Simulation summary

DFT-PBE run on Al2GaO6Y (#155) finished: cell volume per atom = 10.0 Å^3/atom
DFT-PBE run on N3NbTiZr (010) surface (#44), thickness t = 6.6 Å finished: E_vac − EF = 2.69 eV
DFT-PBE run on Ga2AlP2As (P3m1), neutral P vacancy (next to 1 Al and 3 Ga), 24-atom cell, from the pure elements (remark: doubtful: it includes the strain energy of another functional's geometry) finished: defect formation enthalpy ΔHf = 2.93 eV
GLLB-SC run on ordered Sn0.5Si0.5C (#156) finished: me* = 0.38 m0
PET-OMat-S (machine-learned potential) run on AgInTe2 (R3m) finished: compression modulus = 33 GPa; vs experiment: AgInTe2 (I-42d): bulk modulus 34.01 GPa (powder)
DFT-r2SCAN run on AlIn2N5Sc2 (100) surface (#12), thickness t = 9.1 Å finished: E_vac − EF = 5.13 eV
DFT-PBEsol run on S6Sn2Ti (#12), two-dimensional crystal, N = 2 layers finished: theoretical bandgap = 0.41 eV
rigid-ion Morse (force field) run on Sn2GeSiO8 (Pm) finished: cell volume per atom = 10.4 Å^3/atom
HSEsol run on Br5I3Pb2Sn2, two-dimensional crystal (remark: doubtful: the cells may differ in a second way, such as a distortion that only some of them made, so their differences needn't come from the stated change) finished: EA = 4.10 eV
DFT-HSE06 run on ordered Hf0.5Ti0.5O2 (010) surface (#18), thickness t = 10.1 Å finished: ionization potential = 7.80 eV
DFT-PBE run on AuCu3Sn4 (#10), neutral Au vacancy, simulation box of 32 atoms finished: mean outward NN displacement Δr around the defect = -0.137 angstrom, greatest distance moved by any host atom = 0.174 angstrom
DFT-PBEsol run on WMoN (I-4m2), (100) surface, 8.5 Å film finished: density of electronic states g(E) within roughly 0.2 eV on either side of the Fermi level = 0.548 states/eV per atom